First-principles data

crystal  system  theory  mean atomic volume [Å3/atom]  observed
NaTl-type LiGa  (001) in-plane biaxial strain of -2%  MACE-MPA-0 (machine-learned potential)  15.1  unstrained LiGa (Fd-3m): volume = 14.54 Å³/atom (diffraction)